With MACE-MPA-0+D3(BJ) (machine-learned potential), we obtain for CaOBr (C2/m) (remark: without LO-TO splitting) a top zone-centre optical mode of 968 cm^-1.
With vdW-DF2, we obtain for TiCu2Al (Fm-3m) (-3% uniaxial strain along [110]) (remark: without LO-TO splitting) a top zone-centre optical mode of 271 cm^-1.
With DFT (r2SCAN), we obtain for zircon-type ScVO4 (I41/amd) (at 6 GPa) (remark: without LO-TO splitting) a top zone-centre optical mode of 971 cm^-1. In experiments on ScVO4 (I41/amd) at ambient pressure, the highest zone-centre phonon is 914.2 cm⁻¹ (powder, Raman).
With DFT (r2SCAN), we obtain for Sc6CuAuIn4 (I4/mmm) (+3% biaxial strain in the (001) plane, other dimensions held) (remark: without LO-TO splitting) a top zone-centre optical mode of 220 cm^-1.
With hybrid DFT (HSE06), we obtain for TaIr2Ni (P4/mmm) (remark: without LO-TO splitting) a top zone-centre optical mode of 233 cm^-1.
Calculations on Zr₂N (I4₁/amd) (+4.5% (001) biaxial strain) with rev-vdW-DF2 (remark: without LO-TO splitting) yield a top zone-centre optical mode of 564 cm^-1.
With DFT (r2SCAN), we obtain for Nb₂ReZn (P4/mmm) (remark: without LO-TO splitting) a top zone-centre optical mode of 235 cm^-1.
With PET-MAD-S 1.6 (machine-learned potential), we obtain for In₂Si₂S₃O₃ (P1) (under uniaxial strain of -2% in the [001] direction) (remark: without LO-TO splitting) a top zone-centre optical mode of 846 cm^-1.
With DFT (r2SCAN), we obtain for CaMg₃SnN₄ (Cm) (remark: without LO-TO splitting) a top zone-centre optical mode of 714 cm^-1.
Calculations on Hf₃Se₄Te₂ (C2/m) (-3% (100) biaxial strain) with r2SCAN+D3(BJ) (remark: without LO-TO splitting) yield a top zone-centre optical mode of 220 cm^-1.
With DFT (r2SCAN), we obtain for BaMnGa₂Ge (P4/mmm) (remark: without LO-TO splitting) a top zone-centre optical mode of 327 cm^-1.
With DFT (PBEsol), we obtain for Z phase (NbCrN) (under uniaxial strain of +1% in the [001] direction) (remark: without LO-TO splitting) a top zone-centre optical mode of 578 cm^-1.
With PET-OMAD-S (machine-learned potential), we obtain for SiC (silicon carbide) (P3m1) (+1.5% (112̄0) biaxial strain) (remark: without LO-TO splitting) a top zone-centre optical mode of 879 cm^-1. In experiments on unstrained SiC (3-layer polytype, F-43m), the highest zone-centre phonon is 795 cm⁻¹ (Raman).
Calculations on CoNi₅ (P6̄2m) with hybrid DFT (HSE06) (remark: doubtful: the run may have ended in a false, metastable or unconverged electronic or spin state; without LO-TO splitting) yield a top zone-centre optical mode of 580 cm^-1.
Calculations on Pt₂ZnGa₂ (P3̄m1) with DFT (PBEsol) (remark: without LO-TO splitting) yield a top zone-centre optical mode of 223 cm^-1.
Calculations on M'-yttrium tantalate (P2/c) with hybrid DFT (HSE06) (remark: without LO-TO splitting) yield a top zone-centre optical mode of 827 cm^-1. Experimentally, it has a highest zone-centre phonon of 818 cm⁻¹ (M' (modified monoclinic), powder, Raman-active modes only, Raman spectroscopy).
Calculations on Pb₄SnSe₂Te₃ (R3m) (-4.5% (0001) biaxial strain) with GFN1-xTB (tight binding) (remark: without LO-TO splitting) yield a top zone-centre optical mode of 213 cm^-1.
With DFT (PBEsol), we obtain for B3AlN2As2 (Cm) (remark: without LO-TO splitting) a top zone-centre optical mode of 884 cm^-1.
Calculations on Hg2CuTi-type Ti₂CoAl with DFT (r2SCAN) (remark: doubtful; without LO-TO splitting) yield a top zone-centre optical mode of 343 cm^-1.
Calculations on Mg₅ZnS₂Te₄ (P3m1) (+1.2% (0001) biaxial strain) with DFT (PBEsol) (remark: without LO-TO splitting) yield a top zone-centre optical mode of 364 cm^-1.
Calculations on Hf2Pt2S2Te5Se (Cm) with DFT (r2SCAN) (remark: without LO-TO splitting) yield a top zone-centre optical mode of 373 cm^-1.
Calculations on TaZnAg (P4/nmm) with DFT (PBEsol) (remark: without LO-TO splitting) yield a top zone-centre optical mode of 196 cm^-1.
Calculations on CaSrGe (F-43m) with DFT (r2SCAN) (remark: without LO-TO splitting) yield a top zone-centre optical mode of 160 cm^-1.
With PET-OMat-S (machine-learned potential), we obtain for BaAg2Ga3 (P6/mmm) (remark: without LO-TO splitting) a top zone-centre optical mode of 172 cm^-1.